formula, symmetry, system, measured, method, remark, highest zone-center phonon frequency [cm-1]
rhombohedral S, R-3, at 1 GPa, "S (R-3) at ambient pressure: highest zone-centre phonon 471 cm⁻¹ (183 K, Raman)", HSE06+D3, without LO-TO splitting, 497
Cs₂LiAlH₆, Fm3̄m, -, -, PBEsol, without LO-TO splitting, 1339
BeMg₃SeTe₃, Amm2, -, -, PBEsol, without LO-TO splitting, 442
Au₂MnGeSe₄, I4̄2m, -, -, PET-OMat-S (machine-learned potential), without LO-TO splitting, 215
NbFe2Al, P4/mmm, -, -, HSE06, without LO-TO splitting, 409
Rh₇Zn, Fm3̄m, -, -, GFN1-xTB (tight binding), without LO-TO splitting, 223
NiCuAl₂, P4/mmm, -, -, PBEsol, without LO-TO splitting, 354
BaCd₂P₂, P3̄m1, ε_biax = -1.5% in the (112̄0) plane, "unstrained BaCd2P2 (P-3m1): highest zone-centre phonon 262 cm⁻¹ (powder, Raman)", r2SCAN, without LO-TO splitting, 267
MnCo₂Ga₃, P4/mmm, -, -, PBEsol, without LO-TO splitting, 263
PuRu, Pm3̄m, uniaxial strain ∥ [110]: +2.4%, -, AM05, doubtful; without LO-TO splitting, 128
HfTa₆Nb₂, P3̄m1, -, -, PET-OMat-S (machine-learned potential), without LO-TO splitting, 180
Hf4Pd3Au, Pm, -, -, MACE-MPA-0 (machine-learned potential), without LO-TO splitting, 154
Y₃As₂, R3̄m, -, -, PBEsol, without LO-TO splitting, 212
Sc₂In₂GaN₅, R3̄m, -, -, PBEsol0, without LO-TO splitting, 681
TiNbSb, I4/mmm, -, -, PET-OMat-S (machine-learned potential), without LO-TO splitting, 243
Y₂PN₂, I4/mmm, -, -, LDA, without LO-TO splitting, 542